First-principles data

GGA-PBEsol run on PtNi5 (P4/mmm, no. 123) finished: magnetic moment per atom = 0.6 μB/atom
HSEsol run on Sc2ZrCo3 (P4/mmm, no. 123) finished: magnetic moment per atom = 0.2 μB/atom
GGA-PBEsol run on CsCl-type CoSi (Pm-3m), +1% uniaxial strain along [001], other dimensions held finished: magnetic moment per atom = 0.2 μB/atom
HSE06 run on CoAl2 (Fm-3m, no. 225), on the lattice of PtAl2 finished: magnetic moment per atom = 0.6 μB/atom
r²SCAN run on AlB2-type manganese diboride (P6/mmm, no. 191), -0.75% uniaxial strain along [1-100] finished: magnetic moment per atom = 0.0 μB/atom [measured: unstrained MnB2 (AlB2 type, P6/mmm): saturation moment per atom 0.0833 μB (bulk magnetic measurements)]
r²SCAN run on TiFe2In (Fm-3m, no. 225) (remark: doubtful) finished: magnetic moment per atom = 1.0 μB/atom
LDA run on Rh3CoGa2 (P-3m1) finished: magnetic moment per atom = 0.4 μB/atom
BLYP run on Pd3FeCu2 (P4/mmm, no. 123) finished: magnetic moment per atom = 0.6 μB/atom
LDA run on full-Heusler MnCo2Si, -0.5% biaxial strain in the (001) plane finished: magnetic moment per atom = 1.2 μB/atom [measured: unstrained MnCo2Si (Fm-3m): saturation moment per atom 1.235 μB (polycrystal, 4.2 K, magnetisation at 70 kOe)]
HSE06 run on rubidium tetrachloromanganate(II) (I4/mmm, no. 139) finished: magnetic moment per atom = 0.0 μB/atom
rMS-RPBEl run on Ni4Cu3 (R3, no. 146) finished: magnetic moment per atom = 0.3 μB/atom
WC run on Mo3PtSe8 (R-3, no. 148) finished: magnetic moment per atom = 0.3 μB/atom